First-principles data

When the point defect P_{C} in Y5C [R-3m] (1 in 4) is calculated with PBEsol, the substitution energy E_sub is -1.64 eV.
We ran r2SCAN on the (001) face of Sr2ZnO3 [C2/c] (17.7 Å film) and found that its ionization energy is 4.60 eV.
When PdCo2NiGe2 [P3m1] is calculated with SevenNet-0 (machine-learned potential), the elastic tensor component C11 is 222.5 GPa, the elastic tensor component C12 is 169.7 GPa, the elastic tensor component C13 is 101.2 GPa, the elastic tensor component C33 is 125.8 GPa and the elastic tensor component C44 is 22.34 GPa.
We ran PBEsol on the (110) face of NbVFe2 [P4/mmm] (5.9 Å film) (remark: doubtful) and found that its electronic DOS in a window of about ±0.2 eV centered on the Fermi energy is 1.068 states/eV per atom, its spin polarisation near the Fermi level is -32.72 % and its largest on-site spin moment is 1.169 Bohr magnetons.
When BaCu3In [I4mm] is calculated with SCAN+rVV10 (remark: doubtful: it includes the strain energy of another functional's geometry), the ΔEf is -0.06 eV per atom.
When Ru2AgCu3 [Amm2] is calculated with r2SCAN+SOC, the electronic DOS in a window of about ±0.2 eV centered on the Fermi energy is 1.062 states/eV per atom.
We ran v2-sregTM on the (110) face of PdAuAgCu [P4mm] (8.1 Å film) and found that its electron work function is 4.77 eV.
When the point defect V_{N}^{0} (next to 3 Nb and 3 Ti) in TiNbWN3 [P3m1] (24-atom cell) is calculated with r2SCAN, the electronic DOS in a window of about ±0.4 eV centered on the Fermi energy is 0.363 states/eV per atom.
When the point defect I_{Se} in Y2MnSe4 [I41/amd] (1 in 16) is calculated with HSE06 (remark: doubtful: the moment doesn't fit the electron count, so bands are partly filled on this k-mesh), the calculated largest gap near EF is 1.659 eV, the calculated energy separation between the highest filled and lowest empty states is 0.000 eV, the cell spin magnetic moment is 19.5 Bohr magnetons and the largest on-site spin moment is 4.514 Bohr magnetons.
When the point defect Ca_{La} in La2Ir4GaSi3 [C222] (1 in 6) is calculated with HSE06, the electronic DOS in a window of about ±0.4 eV centered on the Fermi energy is 0.398 states/eV per atom.
When the (10-10) face of Sc4CoPd2Zn [R-3m] (4.0 Å film) is calculated with mBEEF, the electron work function is 3.15 eV.
When a neutral Se interstitial in ZrSn2Se6 [P-3m1] (36-atom cell, from the pure elements) is calculated with r2SCAN+rVV10, the defect formation energy is 1.71 eV.
We ran HSE06 on the (001) face of NbCoSi [P4/nmm] (18.5 Å film) and found that its electron work function is 3.38 eV.
We ran r2SCAN+SOC on Zr3Ta2C5 [C2/m] (remark: doubtful: it includes the strain energy of another functional's geometry) and found that its ΔEf is -0.97 eV per atom.
Experiment gives CoGe (P213) a band gap of 0 eV (metallic, no gap). We ran HSE06 on CoGe (cobalt monogermanide) [R-3m] and found that its calculated band-gap energy is 0.00 eV.
We ran PBEsol on a neutral Ca vacancy in CaAuAgIn [F-43m] (32-atom cell) and found that its electronic DOS in a window of about ±0.4 eV centered on the Fermi energy is 0.401 states/eV per atom.
When the point defect V_{Nb}^{0} in TaNbRu6 [I4/mmm] (32-atom cell) is calculated with r2SCAN, the mean radial displacement of the defect's first coordination shell (positive outward) is -0.104 angstrom and the largest displacement of a host atom is 0.166 angstrom.
Experiment gives undoped LiNbO3 (trigonal, R3c) a band gap of 4.2 eV (single crystal). When the point defect Cu_{Li} in ferroelectric lithium metaniobate (25% Cu) is calculated with GW (G0W0 from r2SCAN), the calculated largest gap near EF is 2.492 eV and the calculated energy separation between the highest filled and lowest empty states is 2.492 eV.
We ran LDA on the (110) face of Pd4NiIn5 [P4/mmm] (9.1 Å film) and found that its electron work function is 4.63 eV.
When Na2MnSnSe4 [P-4] is calculated with PBEsol+DMFT, the maximum dynamically screened moment of a d shell in the paramagnetic state is 4.784 Bohr magnetons and the maximum instantaneous local moment of a d shell is 4.806 Bohr magnetons.
When a neutral Au vacancy in BaAu6Si8 [R-3] (30-atom cell, from the pure elements) is calculated with r2SCAN, the defect formation energy is 1.13 eV.
When the (100) face of CsBeF3 [P212121] (9.6 Å film) is calculated with PET-OMAD-S (machine-learned potential), the E_surf is 0.26 J m⁻².
When a neutral Mg vacancy (next to 5 Au and 8 Mg) in Mg3ZrAu2 [Pmc21] (24-atom cell, from the pure elements) is calculated with PET-OMat-S (machine-learned potential), the defect formation energy is 0.73 eV.
When the (101) surface of Ir5Pt [P4/mmm] (10.6 Å film) is calculated with r2SCAN, the avg. NN distance rNN is 2.627 angstrom, the height difference between the highest and lowest nuclei in the film is 9.404 angstrom and the closest atom–atom distance is 2.583 angstrom.